{"formula": "YIn3O6", "sg": "R3", "xc": "LDA", "mean atomic volume [Å³/atom]": 13.0}
{"formula": "NaBeAs", "sg": "P-6m2", "xc": "PBEsol", "mean atomic volume [Å³/atom]": 18.9, "expt.": "NaBeAs (P63/mmc): volume = 18.85 Å³/atom (diffraction)"}
{"formula": "Rh-Sn compound RhSn2", "sg": "No. 140", "xc": "PBEsol", "mean atomic volume [Å³/atom]": 19.4, "expt.": "volume = 19.25 Å³/atom (diffraction)"}
{"formula": "Al4N3P", "sg": "No. 156", "case": "at p = 6 GPa", "xc": "r²SCAN", "mean atomic volume [Å³/atom]": 12.0}
{"formula": "MgHfPt4Zn2", "sg": "P4/mmm", "xc": "MACE-MPA-0 (machine-learned potential)", "mean atomic volume [Å³/atom]": 15.9}
{"formula": "Lu3AuO6 (lutetium gold oxide)", "sg": "No. 2", "xc": "r²SCAN+rVV10", "mean atomic volume [Å³/atom]": 12.7}
{"formula": "HfTa2WC4 (hafnium tantalum tungsten carbide)", "sg": "No. 25", "xc": "r²SCAN+SOC", "mean atomic volume [Å³/atom]": 11.2}
{"formula": "NaBC", "sg": "No. 187", "xc": "PBEsol+D3(BJ)", "mean atomic volume [Å³/atom]": 9.2}
{"formula": "Sn2O3 (tin sesquioxide)", "sg": "No. 148", "xc": "rVV10", "mean atomic volume [Å³/atom]": 17.3}
{"formula": "PbLaAuSeTe2", "sg": "No. 63", "xc": "PET-OMAD-S (machine-learned potential)", "mean atomic volume [Å³/atom]": 28.4}
{"formula": "MgZn4Se2Te3", "sg": "R3m", "xc": "PET-OMat-S (machine-learned potential)", "mean atomic volume [Å³/atom]": 28.1}
{"formula": "CuAlSe2 (copper aluminum diselenide)", "sg": "No. 84", "xc": "r²SCAN", "mean atomic volume [Å³/atom]": 26.3, "expt.": "CuAlSe2 (I-42d): volume = 21.54 Å³/atom (diffraction)"}